Q: What does r²SCAN+SOC give for CsKH2S2 (Pm, no. 6)?
A: The formation energy per atom is -0.90 eV atom⁻¹.

Task: estimate the HSE06 result for CeTaSbO (P4/nmm, no. 129).
Answer: V/N 20.8 Å^3/atom

Q: What does PET-MAD-S 1.6 (machine-learned potential) give for RhCu5 (Cmmm, no. 65) (remark: without LO-TO splitting)?
A: The highest-frequency Γ mode without LO–TO splitting is 248 1/cm.

Task: estimate the BEEF-vdW result for Ag2CaSiSSe3 (Cm) (remark: doubtful).
Answer: hole conductivity effective mass (directional harmonic mean) 0.760 m_e

Task: estimate the r²SCAN+D4 result for MgCdF4 (I41md, no. 109).
Answer: largest normal-mode wavenumber at the simulation cell's Brillouin-zone center 526.1 1/cm and energy of mixing ΔE_mix (reference states: MgF2 and CdF2, both in space group P42/mnm) 27.11 meV per atom

Task: estimate the revTPSS result for BaCaF2Br2 (P4mm, no. 99) (remark: doubtful: it includes the strain energy of another functional's geometry).
Answer: formation energy per atom -3.11 eV atom⁻¹

Q: What does HSE06 give for Cu2MnSiS3Te (Cm, no. 8) (remark: not the ground state)?
A: The V/N is 20.8 Å^3/atom.

Task: estimate the r2SCAN result for Ga2Al4N5P (P3m1, no. 156) ((11-20) biaxial strain, ε = +0.75%).
Answer: out-of-plane strain normal to (11-20) -0.460 %

Task: estimate the MS0 result for BaSiF6 (R-3m, no. 166) (uniaxial strain ε = +3% along [0001]).
Answer: V/N 13.4 Å^3/atom
Measurements on unstrained BaSiF6 (R-3m) find a volume of 13.08 Å³/atom (diffraction).

Q: What does r2SCAN give for Hf6PtAl2 (P-62m, no. 189) ((11-20) biaxial strain, ε = -2%)?
A: The V/N is 19.7 Å^3/atom.

Q: What does r2SCAN give for LiSrBi (P63/mmc, no. 194)?
A: The V/N is 29.6 Å^3/atom.

Q: What does PBEsol give for AuIn (P21/m, no. 11)?
A: The average DOS within approximately ±0.2 eV of the Fermi level is 0.286 states/eV per atom, the mean Fermi velocity ⟨v_F⟩ is 11.25 10⁵ m/s, the Drude ħω_p (rms average over x, y and z) is 7.639 eV and the directionally averaged resistivity–mean free path product is 10.76 10⁻¹⁶ Ω m².

Task: estimate the SevenNet-0 (machine-learned potential) result for MgCdHg4Te6 (P3m1, no. 156).
Answer: V/N 36.4 Å^3/atom

Q: What does r2SCAN give for 2H-AgGaO2?
A: The calculated energy band gap is 1.11 eV.
Experimentally, AgGaO2 (R-3m) has an optical gap of 2.38 eV (optical onset).

Task: estimate the PET-OMAD-S (machine-learned potential) result for Ta4Zr2C3 (P3m1, no. 156).
Answer: bulk modulus B_0 184 GPa

Q: What does HSEsol give for Cu3VS3Se (R3m, no. 160)?
A: The V/N is 19.8 Å^3/atom.